Simulation summary

crystal; symmetry; system; functional; remark; result; experiment
ordered Mg0.4Zn0.6O; Imm2, No. 44; -; BLYP; doubtful; hole mass (harmonic mean over directions) 0.859 m_e; -
ordered Sn0.75Si0.25; Imm2, No. 44; -; OFR2; -; volume 30.4 Å³/atom; -
Fe3Pt2Pd5; P4/mmm; -; DFT-r2SCAN; -; net moment 1.14 μB/atom; -
carbon dioxide (CO2); P4_2/mnm, No. 136; -; r²SCAN+D3(BJ); -; "shear modulus (Hill average) 4.66 GPa; Young's modulus (Hill average) 11.97 GPa; energy relative to the Pnma structure -3.49 meV/atom; Poisson's ratio (Hill average) 0.283"; "CO2 (Pa-3): Poisson's ratio = 0.26 (80 K); CO2 (solid, Pa-3): Young's modulus = 13.12 GPa (80 K)"
Bi4SiSe8; F-43m, No. 216; -; SevenNet-0 (machine-learned potential); -; bulk modulus 25 GPa; -
ordered Cd0.5Zn0.5Se; P3m1, No. 156; -; GW (G0W0 from PBE); -; calculated band gap 1.58 eV; Cd0.5Zn0.5Se (alloy, F-43m): band gap = 2.1 eV (experimental value quoted from Adachi's 2009 compilation)
Ge3Sc2Se3Te3; R3m; at 4 GPa; TM; -; density of states within about 0.4 eV of the Fermi level 0.236 states/eV per atom; -
tin dibromide (SnBr2); P-3m1, No. 164; -; rev-vdW-DF2; -; bulk modulus 16 GPa; -
Ruddlesden-Popper Sr2HfO4; I4/mmm; -; rSCAN; -; volume 15.1 Å³/atom; -
YLuSc2O6; P-3m1; -; MACE-MPA-0 (machine-learned potential); -; lowest optical phonon at the zone centre (negative if imaginary) 70.77 cm⁻¹; -
NbW3S4Se4; Imm2, No. 44; -; r²SCAN+D3(BJ); -; density of states within about 0.4 eV of the Fermi level 0.288 states/eV per atom; -
LiVIrAl; F-43m, No. 216; -; DFT-PBEsol; -; bulk modulus 177 GPa; -
Sr2TeI2; P-3m1; -; r²SCAN+rVV10; -; "hole mass (harmonic mean over directions) 0.675 m_e; median energy of the optical transitions 6.466 eV"; -
stannous selenide (SnSe); I4/mmm, No. 139; -; DFT-r2SCAN; -; density of states within about 0.2 eV of the Fermi level 0.030 states/eV per atom; -
fergusonite yttrium orthoniobate; -; -1.5% biaxial strain in the (010) plane; DFT-PBEsol; -; "energy relative to the unstrained cell 6.269 meV/atom; mean in-plane stress, positive in tension -5.485 GPa"; -
hexagonal dilithium peroxide; -; -3% biaxial strain in the (10-10) plane; GW (G0W0 from HSE06); -; calculated smallest direct gap 6.974 eV; unstrained LiO (P63/mmc): optical gap = 3.0 eV (powder, 295 K, UV/Vis diffuse reflectance)
A15 V3Sn; Pm-3n, No. 223; -3.6% uniaxial strain along [111], other dimensions held; r²SCAN+SOC; -; "density of states within about 0.2 eV of the Fermi level 1.337 states/eV per atom; energy relative to the unstrained cell 12.61 meV/atom; uniaxial stress, positive in tension -7.851 GPa"; -
CoAg2Al2; R3m, No. 160; spins alternating (0001) planes; DFT-PBEsol; -; "lattice constant a 2.811 Å; lattice constant c 32.30 Å; density 7.404 g/cm³; mean distance to the nearest neighbour 2.616 Å"; -
Ta2NbB6; R-3m; -; rev-vdW-DF2; -; volume 9.2 Å³/atom; -
Ni5Ag2Sn; I4/mmm, No. 139; -; DFT-r2SCAN; -; density of states within about 0.2 eV of the Fermi level 0.929 states/eV per atom; -
Ba2HfOS3; Immm, No. 71; +1% biaxial strain in the (001) plane; vdW-DF-cx; -; "energy relative to the unstrained cell 2.999 meV/atom; mean in-plane stress, positive in tension 1.960 GPa"; -
TaNb2WC4; R3m, No. 160; on the lattice of ZrNb2WC4; DFT-r2SCAN; -; bulk modulus 280 GPa; -
NaSrPbNbO6; F-43m, No. 216; -; HSE06+BSE; -; refractive index at 589 nm with excitons 2.252; -
γ-elemental nitrogen; -; at 1 GPa; HSE06+D3; -; "calculated smallest direct gap 9.124 eV; hole mass (harmonic mean over directions) 4.309 m_e"; N2 (Pa-3): optical gap = 8.5 eV (film, 6 K, VUV absorption)
Sr3HfTiMnO9; P3m1, No. 156; -; mTASK; -; calculated band gap 2.35 eV; -
TiNbZn4; F-43m, No. 216; -4.5% biaxial strain in the (001) plane; DFT-r2SCAN; -; "density of states within about 0.2 eV of the Fermi level 0.883 states/eV per atom; energy relative to the unstrained cell 56.85 meV/atom; mean in-plane stress, positive in tension -14.47 GPa"; -
InAlSe2; I-42d; -; DFT-PBEsol; -; mean electron mass 0.31 m_e; -
LiNbO3-type magnesium titanium trioxide; -; +1% biaxial strain in the (0001) plane; AM05; -; calculated band gap 3.48 eV; unstrained MgTiO3 (R-3): band gap = 3.7 eV (298 K)
Re3Pd5; Cmmm; -; DFT-r2SCAN; -; density of states within about 0.4 eV of the Fermi level 1.118 states/eV per atom; -
Co2NiCu; P21/m; -1.5% uniaxial strain along [100]; EAM (force field); -; volume 11.2 Å³/atom; -
MgZn4S3Te2; R3m, No. 160; -; PET-OMat-S (machine-learned potential); -; volume 24.5 Å³/atom; -
V3Mo4; I4/mmm, No. 139; -1.5% biaxial strain in the (110) plane; DFT-r2SCAN; -; "lattice constant a 3.082 Å; lattice constant c 21.19 Å; density 8.859 g/cm³; mean distance to the nearest neighbour 2.618 Å; shortest distance from V to its first shell of neighbours 2.610 Å; longest distance from V to its first shell of neighbours 2.692 Å"; -